Within r2SCAN meta-GGA, InF3 [R-3c, rhombohedral] is found to have a net spin moment of 0.0 Bohr magnetons per atom.
Within r2SCAN meta-GGA, LaZrAs [P4/nmm] is found to have a calculated band-gap energy of 0.0 eV.
TiHgAg2O4 [P2/c, monoclinic] was studied in HSE06 hybrid DFT, where its calculated direct band gap equals 2.31 eV, its calculated fundamental gap including spin–orbit effects equals 2.23 eV, its mass density equals 7.40 g/cm³ and its formation energy with respect to competing phases equals 67 meV/atom.
Nb4Ba4Cs5O16 [P-1, triclinic] was studied in r2SCAN+rVV10, where its net spin moment equals 0.0 Bohr magnetons per atom.
the Al3GeP2(102) surface [I-4m2, tetragonal] was studied in r2SCAN meta-GGA, where its specific surface energy equals 1.0 J m-2.
Within r2SCAN meta-GGA, Re2Ta3C [P4_132, cubic] is found to have a shear modulus of 97 GPa and an elastic modulus (E) of 263 GPa.
Hydrogen at an interstitial site (H_i) in Ga36AsN35 [P3m1, trigonal] was studied in the study of a defect (r2SCAN, against HSE06's band edges), where its defect formation energy at mid-gap under the most favorable growth conditions equals 1.81 eV.
Ba4Li2OF8 [P4/mmm, tetragonal] was studied in r2SCAN meta-GGA, where its shear modulus equals 23 GPa and its elastic modulus (E) equals 61 GPa.
Within r2SCAN+rVV10, Pt3Ta2Se4S4 [Pbam, orthorhombic] is found to have a mass density of 8.29 g/cm³, a formation energy with respect to competing phases of 28 meV/atom and a cohesion energy of 5.24 eV atom⁻¹.
Within r2SCAN+rVV10, the (201) surface of HfSe2S [P21/m] (remark: perhaps lowered by a distortion) is found to have a specific surface energy of 0.4 J m-2.
Within r2SCAN meta-GGA, the Rh2Mg2Lu(001) surface [I4/mmm, tetragonal] is found to have a specific surface energy of 0.6 J m-2.
Within r2SCAN+rVV10, the AlCdCsTe3(310) surface [C222_1, orthorhombic] is found to have a specific surface energy of 0.2 J m-2.
Within HSE06 hybrid DFT, AlKGeO4 [P2_1, monoclinic] is found to have a calculated band-gap energy of 4.9 eV.
Within r2SCAN meta-GGA, the W3Ta(110) surface [Fm-3m, cubic] is found to have a ΔE_ads(H2O) at the r²SCAN level of -0.81 eV, a ΔE_ads(NH3) at the r²SCAN level of -1.16 eV and a H2O adsorption energy minus NH3 adsorption energy with the r2SCAN meta-GGA functional of 0.35 eV.
Within r2SCAN meta-GGA, AlF3 [Cmmm, orthorhombic] is found to have a mass density of 2.53 g/cm³, a formation energy with respect to competing phases of 32 meV/atom and a cohesion energy of 5.40 eV atom⁻¹. Measurements on AlF3 (R-3c) find a density of 3.07 g/cm³ (288 to 298 K) and a cohesive energy of 2067.5 kJ/mol (298 K, standard enthalpy of atomisation).
Ba4W3S7 [Fm-3m] was studied in r2SCAN meta-GGA, where its mass density equals 5.96 g/cm³, its formation energy with respect to competing phases equals 178 meV/atom and its cohesion energy equals 5.27 eV atom⁻¹.
Within r2SCAN+rVV10, Hg5Se4S [R3m] is found to have a shear modulus of 12 GPa and an elastic modulus (E) of 35 GPa.
Within HSE06 hybrid DFT, YSiBO5 [P2_1/c, monoclinic] is found to have a calculated band-gap energy of 7.2 eV.
Re6Hf2Y [I4_1/amd, tetragonal] was studied in r2SCAN meta-GGA, where its shear modulus equals 50 GPa and its elastic modulus (E) equals 140 GPa.
AuTlS2 [P4_2/m, tetragonal] was studied in HSE06+D3, where its calculated direct band gap equals 2.77 eV, its calculated fundamental gap including spin–orbit effects equals 2.41 eV, its mass density equals 6.87 g/cm³ and its formation energy with respect to competing phases equals 185 meV/atom.
Within r2SCAN meta-GGA, Al5O10As [Pmn2_1, orthorhombic] is found to have a formation energy from the elements of -2.9 eV atom⁻¹.
Within a Pourbaix diagram (r2SCAN+rVV10, with tabulated energies of ions and oxides), GdAs31Te16Se32 [Cm, monoclinic] (pH: 7) is found to have a Gibbs free energy relative to the stable Pourbaix phases at 1.23 V and pH 7 of 3.92 eV atom⁻¹, an atomic fraction lost to dissolution or gas evolution at pH 7 and 1.23 V (excluding O and H) of 98 % and a volume ratio of oxygen-containing solid products to the parent phase at pH 7 and 1.23 V of 0.0.
MgCuAgSiTe4 [I-4, tetragonal] was studied in r2SCAN+rVV10, where its cell volume per atom equals 29 A^3/atom.
Silver at an interstitial site (Ag_i) in ordered SnSe0.75S1.25 [P3m1, trigonal] was studied in r2SCAN+rVV10 (remark: may include the filling of a band), where its binding energy of a single interstitial Ag atom equals -0.52 eV.